{"compound": "Sr2TiSnO6", "space_group": "I4/m", "method": "GGA-PBE", "ΔE_f [eV/atom]": -2.66}
{"compound": "ordered GaTe0.5Se0.5", "space_group": "P-6m2", "method": "MACE-MPA-0+D3(BJ) (machine-learned potential)", "ΔE_f [eV/atom]": -0.45}
{"compound": "Ge3N4", "space_group": "I-43d", "method": "GGA-PBE", "remark": "doubtful", "ΔE_f [eV/atom]": 0.02, "experimental value": "Ge3N4 (phase not stated): formation enthalpy -15.7 kcal/mol, or -0.0973 eV/atom (298 K)"}
{"compound": "NbMoS4", "space_group": "Cm", "system": "freestanding sheet, 1 layer thick", "method": "GGA-PBE", "remark": "doubtful: it includes the strain energy of another functional's geometry", "ΔE_f [eV/atom]": -0.95}
{"compound": "Ge2C3", "space_group": "R3m", "system": "freestanding sheet, 1 layer thick", "method": "rev-vdW-DF2", "ΔE_f [eV/atom]": 0.81}
{"compound": "CrHf2CN2", "space_group": "P3m1", "method": "PET-OMat-S (machine-learned potential)", "ΔE_f [eV/atom]": -1.15}
{"compound": "ordered Cs0.25Na0.75", "space_group": "P4/mmm", "method": "GGA-PBE", "ΔE_f [eV/atom]": 0.04}
{"compound": "ordered KPbP0.5Sb0.5", "space_group": "P3m1", "method": "GGA-PBE", "ΔE_f [eV/atom]": -0.28}
{"compound": "Hf2Ti2AuZn", "space_group": "Cm", "method": "optB88-vdW", "remark": "doubtful: it includes the strain energy of another functional's geometry", "ΔE_f [eV/atom]": -0.29}
{"compound": "1T-TiSe2", "system": "freestanding sheet, 1 layer thick", "method": "LDA", "remark": "doubtful: it includes the strain energy of another functional's geometry", "ΔE_f [eV/atom]": -1.08}
{"compound": "BiSb3SeTe5", "space_group": "Cm", "system": "freestanding sheet, 1 layer thick", "method": "PBE+D3(BJ)", "ΔE_f [eV/atom]": -0.09}
{"compound": "SnGeSi14", "space_group": "Amm2", "method": "LDA", "remark": "doubtful: it includes the strain energy of another functional's geometry", "ΔE_f [eV/atom]": 0.05}
{"compound": "Ga4Al2As5N", "space_group": "Pm", "method": "GGA-PBEsol", "ΔE_f [eV/atom]": -0.33}
{"compound": "ordered NbPtS0.5Se3.5", "space_group": "Pm", "method": "MACE-MPA-0 (machine-learned potential)", "remark": "doubtful: it includes the strain energy of another functional's geometry", "ΔE_f [eV/atom]": -0.53}
{"compound": "MgPb7S8", "space_group": "P2/m", "method": "r²SCAN", "remark": "doubtful: it includes the strain energy of another functional's geometry", "ΔE_f [eV/atom]": -0.76}
{"compound": "ordered HgSe0.75S0.25", "space_group": "P-43m", "method": "AM05", "ΔE_f [eV/atom]": -0.28}
{"compound": "LiOH", "space_group": "P4/nmm", "system": "freestanding sheet, 1 layer thick", "method": "PBE+D3(BJ)", "ΔE_f [eV/atom]": -1.55}
{"compound": "Ga2SeS", "space_group": "P63mc", "system": "sheet, 1 layer", "method": "SevenNet-0+D3(BJ) (machine-learned potential)", "ΔE_f [eV/atom]": -0.59}
{"compound": "Li4NiPdAs4", "space_group": "C2/m", "method": "PET-OMat-S (machine-learned potential)", "ΔE_f [eV/atom]": -0.48}
{"compound": "ordered MoS0.75Se0.5Te0.75", "space_group": "Cm", "method": "PBE+D3(BJ)", "ΔE_f [eV/atom]": -0.64}
{"compound": "LiSrAl2InP4", "space_group": "P-42m", "method": "PET-OMat-S (machine-learned potential)", "ΔE_f [eV/atom]": -0.54}
{"compound": "PtSn4", "space_group": "Ccce", "method": "PET-MAD-S 1.6 (machine-learned potential)", "ΔE_f [eV/atom]": -0.22}
{"compound": "SiGe4C3", "space_group": "P-43m", "method": "GGA-PBE", "ΔE_f [eV/atom]": 0.56}
{"compound": "Si2C", "space_group": "Fd-3m", "method": "GGA-PBEsol", "ΔE_f [eV/atom]": 0.59}
{"compound": "L1₁-ordered PtCu", "method": "MACE-MPA-0 (machine-learned potential)", "ΔE_f [eV/atom]": -0.17}
{"compound": "In3PAsSb", "space_group": "P3m1", "method": "PET-MAD-S 1.6+D3(BJ) (machine-learned potential)", "ΔE_f [eV/atom]": -0.27}
{"compound": "Nb3WS4Se4", "space_group": "Cm", "method": "PBE+D3(BJ)", "ΔE_f [eV/atom]": -0.93}
{"compound": "BiSb3Te6", "space_group": "Pm", "system": "freestanding sheet, 1 layer thick", "method": "PBE+D3", "remark": "doubtful: it includes the strain energy of another functional's geometry", "ΔE_f [eV/atom]": -0.08}
{"compound": "Cd2HgSeTe2", "space_group": "P3m1", "method": "rSCAN", "remark": "doubtful: it includes the strain energy of another functional's geometry", "ΔE_f [eV/atom]": -0.49}
{"compound": "Ta2WCN2", "space_group": "Amm2", "method": "PET-MAD-S 1.6 (machine-learned potential)", "ΔE_f [eV/atom]": -0.91}
{"compound": "MnVAlB2", "space_group": "C2/m", "method": "GGA-PBEsol", "ΔE_f [eV/atom]": -0.60}
{"compound": "MgAg", "space_group": "Pm-3m", "method": "r2SCAN+D3(BJ)", "remark": "doubtful: it includes the strain energy of another functional's geometry", "ΔE_f [eV/atom]": -0.23, "experimental value": "formation enthalpy -36.9 kJ/mol (273 K, tin solution calorimetry)"}